Simulation summary

orthorhombic Al1 Ga2 N3 [C222_1, No. 20], (110) surface, 8.5 Å film; DFT-PBEsol (remark: doubtful: the gap is so narrow that the bands may be crossed or inverted); computed electronic band gap 0.09 eV; vs experimental value: Al1 Ga2 N3 (alloy, P63mc): band gap = 4.09 eV (film, photoluminescence peak)
Zr2ZnN [R-3m], (11-20) surface, 4.9 Å film; HISS+SOC; computed electronic band gap 0.00 eV
Pd3 W1, (100) film, about 9 Å thick ({0001} on the underlying hexagonal axes), with Pt for the outermost Pd; HSE12s; computed electronic band gap 0.00 eV
orthorhombic Ca1 Y1 Zn4 [Immm, No. 71], (100) surface, 4.4 Å film; DFT (LDA); computed electronic band gap 0.00 eV
Ag2TlAsS4 [I222], (010) surface, 10.1 Å film; rSCAN; computed electronic band gap 1.25 eV
rhombohedral At3 Sb1 [R-3, No. 148]; v2-sregTM; computed electronic band gap 1.52 eV
orthorhombic As1 Ba2 Bi1 Cd1 [Cmc2_1, No. 36], (100) surface, 7.1 Å film; DFT-HSE06; computed electronic band gap 0.59 eV
orthorhombic Ru1 Ti3 [Cmcm, No. 63], (010) surface, 8.8 Å film; DFT-HSE06; computed electronic band gap 0.00 eV
tetragonal Co2 Sc1 Ti1 [P4/mmm, No. 123]; PBEsol+SOC; computed electronic band gap 0.00 eV
Nb2CoAl3, (10-10) film, about 13 Å thick (on the ordered crystal's own axes), with Ru for the outermost Al; DFT-PBEsol; computed electronic band gap 0.00 eV
hexagonal Al3 Ru1 Ta2 [P6_3/mmc, No. 194]; HSEsol+SOC; computed electronic band gap 0.00 eV
monoclinic In1 O4 Ta1 [C2/m, No. 12]; DFT-HSE06; computed electronic band gap 5.19 eV
Ti6Ta2Mo [P-3], (11-20) surface, 7.8 Å film; r²SCAN+SOC; computed electronic band gap 0.00 eV
tetragonal In2 S4 Se1 [I4/m, No. 87]; DFT-HSE06; computed electronic band gap 2.75 eV
tetragonal Bi2 In1 Ti5 [I4/mcm, No. 140], (100) surface, 10.6 Å film; DFT-PBEsol; computed electronic band gap 0.00 eV
monoclinic ordered MoSe0.5Te1.5 [Cm, No. 8], sheet, 3 layers; HISS; computed electronic band gap 0.99 eV
monoclinic H2 I1 Na1 [P2_1/m, No. 11], sheet, 2 layers; HSE06+D3 (remark: doubtful: the cell may not be fully relaxed); computed electronic band gap 5.47 eV
tetragonal Ca1 Cl2 Cs1 H1 [P4/mmm, No. 123]; vdW-DF-cx; computed electronic band gap 3.40 eV
In2 Pd1 Sr2, (001) film, about 11 Å thick (on the ordered crystal's own axes), with Al for the outermost In; DFT-r2SCAN; computed electronic band gap 0.00 eV
monoclinic S10 Sn4 Zr1 [C2/m, No. 12], sheet, 1 layer; HISS; computed electronic band gap 2.22 eV
orthorhombic Br3 Cl1 Cs2 Hg1 [Immm, No. 71], (100) surface, 5.4 Å film; DFT (LDA); computed electronic band gap 1.80 eV
tetragonal C2 Hf1 N1 Ti2 [I4mm, No. 107], (110) surface, 8.8 Å film; HSE03+SOC; computed electronic band gap 0.00 eV
orthorhombic ordered CaPb2Te0.5Se1.5S [Pmm2, No. 25]; DFT-HSE06; computed electronic band gap 1.32 eV
Bi5Se8 [F-43m], (001) surface, 6.0 Å film; DFT-r2SCAN; computed electronic band gap 0.00 eV